HfVS2Se2 (C2/m, monoclinic), atomically thin sheet, layer count 1 by HSE06+D3(BJ) => calculated bandgap energy 0.0 eV
Na8Cu5O10 (Cm, monoclinic), neutral Cu vacancy (site 2 of 3), 46-atom host supercell, chemical potentials taken from the elemental phases by hybrid DFT (HSE06) (remark: doubtful: it includes the strain energy of another functional's geometry) => defect formation energy 2.6 eV
RbPO3(100) (P21/c, monoclinic), 11.9 Å slab by PBEsol+D3(BJ) => electron affinity χ 1.2 eV
alpha-Si3N4, Au incorporated on the Si sublattice (site 2 of 2), on 1 of 12 sublattice sites by DFT-PBEsol (remark: doubtful) => total magnetization of the cell 0.500 μ_B, highest spin magnetic moment among all atomic sites 0.096 μ_B
TiNbWAl9 (Cm, monoclinic), neutral Al vacancy (next to 8 Al, 3 Nb and 1 Ti), 36-atom simulation cell by rSCAN => N(E) within ~0.4 eV of E_F 0.322 states/eV per atom
SrCaAg (I4mm), (100) surface, 9.5 Å film by optPBE-vdW => surface energy γ 0.6 J m⁻²
ZrTiSn (P31m, trigonal) by optB88-vdW => N(E) within ~0.4 eV of E_F 0.844 states/eV per atom
Cr2GaC MAX phase, Na incorporated on the Cr sublattice, on 1 of 16 sublattice sites by PBEsol+DMFT => highest long-lived on-site d-electron moment in the paramagnetic (PM) phase 0.683 μ_B, largest unscreened (instantaneous) d-shell local moment 2.076 μ_B
ZrTaSe2Te2 (P-3m1, trigonal) by HSE06+D3(BJ) => c33 79.44 GPa, c44 31.94 GPa, Voigt-Reuss-Hill Poisson ratio ν_VRH 0.175
Pd2CuSn (P4/mmm, tetragonal), neutral Cu vacancy, 32-atom host supercell, chemical potentials taken from the elemental phases by r2SCAN+D3(BJ) => defect formation energy 0.5 eV
ScMnGe(001) (I4/mmm, tetragonal), 6.7 Å slab by hybrid DFT (HSE06) (remark: doubtful: the cells may be in different spin or electronic states, so their differences needn't come from the stated change) => N(E) within ~0.2 eV of E_F 0.471 states/eV per atom, degree of spin polarisation around E_F -42.02 %, highest spin magnetic moment among all atomic sites 3.476 μ_B
HfZrGe2As2 (P4mm), P substituting for As (5-fold site), 1 in 8 by hybrid DFT (HSE06) => N(E) within ~0.4 eV of E_F 0.256 states/eV per atom
Ti5TaC5 (P-1, triclinic), neutral C vacancy (site 2 of 3), 33-atom simulation cell by DFT (r2SCAN) => mean outward NN displacement Δr around the defect 0.083 Å, largest displacement of a host atom 0.100 Å
alpha-PbO2-type SnO2 (Pbcn), Re substituting for Sn, 1 in 8 by AM05 (remark: doubtful: differences from other cells or methods may come from unequal k-meshes, smearings or other settings) => highest spin magnetic moment among all atomic sites 2.269 μ_B
TiPtPdAu(100) (I-4m2, tetragonal), 3.9 Å slab by mBEEF => N(E) within ~0.2 eV of E_F 0.924 states/eV per atom
Sc5IrNi4 (P4/mmm), (110) surface, 4.4 Å film by DFT-PBEsol (remark: doubtful) => N(E) within ~0.2 eV of E_F 0.776 states/eV per atom
Al3PSb2 (P3m1, trigonal), neutral Sb vacancy (site 2 of 4), 36-atom host supercell, chemical potentials taken from the elemental phases by PBEsol+D3(BJ) (remark: doubtful: it includes the strain energy of another functional's geometry) => defect formation energy 3.3 eV
Sr2IrInO6 (C2/m, monoclinic), neutral Sr vacancy, 30-atom simulation cell by DFT (r2SCAN) (remark: doubtful) => N(E) within ~0.4 eV of E_F 0.265 states/eV per atom, degree of spin polarisation around E_F -95.98 %, total magnetization of the cell 8 μ_B
TiGeTe6 (C2/m), sheet, 1 layer by rVV10 => calculated lowest direct bandgap 0.372 eV
orthorhombic SiSe2 (Ibam), Ru substituting for Si, 1 in 12 by rVV10 => ΔE_sub 2.0 eV
Sr2ZrPbO6 (P21/c, monoclinic), La incorporated on the Zr sublattice, on 1 of 4 sublattice sites by hybrid DFT (HSE06) => ΔE_sub 4.7 eV
KGeF2Cl(010) (P21/m, monoclinic), 11.7 Å slab by vdW-DF2 (remark: doubtful: it includes the strain energy of another functional's geometry) => surface energy γ 0.2 J m⁻²
TaW4(100) (I4/m, tetragonal), 14.2 Å slab by hybrid DFT (HSE06) => N(E) within ~0.2 eV of E_F 0.455 states/eV per atom
Cu6TaVTe8 (P-4m2) by MS1 => calculated max. energy gap near E_F 0.876 eV, calculated energy of the lowest unoccupied state relative to the highest occupied state 0.876 eV
B2NP(100) (P-4m2, tetragonal), 10.1 Å slab by DFT (r2SCAN) => surface energy γ 1.2 J m⁻²
Sc6GeTe4S (C2/m) by PET-OMat-S (machine-learned potential) => bulk modulus 61 GPa
Rh5Sn (Cmmm, orthorhombic) by DFT (r2SCAN) => N(E) within ~0.4 eV of E_F 1.117 states/eV per atom
V3S4 (P63/m, hexagonal) by HSEsol => N(E) within ~0.4 eV of E_F 0.256 states/eV per atom
breyite (CaSiO3) (P-1, triclinic), Pb incorporated on the Si sublattice (site 2 of 3), on 1 of 6 sublattice sites by MACE-MPA-0 (machine-learned potential) => ΔE_sub 7.6 eV
ilmenite-type ZnSnO3 (R-3, rhombohedral) by r2SCAN0 => calculated max. energy gap near E_F 4.509 eV, calculated energy of the lowest unoccupied state relative to the highest occupied state 4.509 eV; vs experiment: optical gap = 3.7 eV (at an unstated temperature, by optical absorption)
Zr8N2O(010) (C2/m, monoclinic), 3.8 Å slab by r2SCAN+rVV10 => WF 3.2 eV
Heusler TiNi2Al by DFT-PBEsol => N(E) within ~0.4 eV of E_F 0.767 states/eV per atom